Computed values

La$_{2}$O$_{2}$Te (space group I4/mmm, #139) / r2SCAN meta-GGA / lattice thermal conductivity in its best direction at 300 K by the Boltzmann equation in r2SCAN 9.64 W/(m K)
Gd$_{3}$GaO$_{6}$ (space group Cmc2$_{1}$, #36) / HSE06 hybrid DFT (remark: without scattering by spins) / lattice thermal conductivity along a at 300 K by the Boltzmann equation in HSE06 4.04 W/(m K) / lattice thermal conductivity along b at 300 K by the Boltzmann equation in HSE06 3.16 W/(m K) / lattice thermal conductivity along c at 300 K by the Boltzmann equation in HSE06 5.23 W/(m K) / mean lattice thermal conductivity with one isotope of each element at 300 K by the Boltzmann equation in HSE06 4.16 W/(m K) / lattice thermal conductivity in its best direction at 300 K by the Boltzmann equation in HSE06 5.23 W/(m K) [lab value: thermal conductivity = 3.2 W/(m K) (polycrystal, 98% dense, 295 K, laser flash)]
KAuO$_{2}$ (space group Pmmm, #47) / HSE06 with spin-orbit coupling / band gap by HSE06 with spin-orbit coupling 2.93 eV / topological band gap by HSE06 0.00 eV
ordered Mg$_{0.5}$Hg$_{0.25}$Zn$_{0.25}$S (space group I$\bar{4}$2m, #121) / r2SCAN meta-GGA / energy of formation -1.1 eV per atom
AgCu3V4O12 (space group Im-3) / r2SCAN+U / net moment 0.0 μB per atom
CaCuIn$_{5}$ (space group P4/mmm, #123) / phonons alone in r2SCAN, at 300 K / mean free path of electrons at 300 K in r2SCAN, with any correction for spin-orbit coupling 7.9 nm / phonon-limited resistivity at 300 K 15.85 μΩ cm
simple cubic As / r2SCAN+rVV10 / volume 20 Å³ per atom [lab value: As (R-3m): volume = 21.33 Å³/atom (78 K, diffraction)]
erbium aluminum garnet (Er$_{3}$Al$_{5}$O$_{12}$) / r2SCANh (remark: 4f levels left out) / theoretical band gap 6.2 eV
Sr$_{2}$Cu$_{2}$In(0 0 1) surface (space group Immm, #71) / r2SCAN meta-GGA / work function 2.1 eV
Ge$_{2}$Te$_{3}$ (space group P$\bar{3}$1m, #162) / r2SCAN+rVV10 / net moment 0.0 μB per atom
Pb2MgUO6 (space group P21/c) / r2SCAN meta-GGA / density 9.09 g/cm³ / cohesive energy 5.40 eV/atom
ordered In$_{1.5}$Al$_{0.5}$O$_{3}$ (space group R$\bar{3}$, #148) / a thermal average over PBEsol's bands (fitted to HSE06's) / holes' conductivity mass on HSE06's bands 3.907 mₑ
Ce$_{2}$Fe$_{12}$P$_{7}$ (space group P$\bar{6}$, #174) / r2SCAN meta-GGA / energy of formation -0.5 eV per atom
Ba4Bi2I (space group I-42d) / r2SCAN+rVV10 / density 6.14 g/cm³ / energy above competing phases 33 meV/atom / cohesive energy 3.53 eV/atom / states at Fermi level 0.54 per eV per atom
D023 ZrAl$_{3}$(0 0 1) surface (space group I4/mmm, #139) / r2SCAN meta-GGA / surface energy 1.7 J/m²
(NH$_{4}$)$_{2}$HgCl$_{4}$ (space group Cmce, #64) / HSE06+D3 / volume 15 Å³ per atom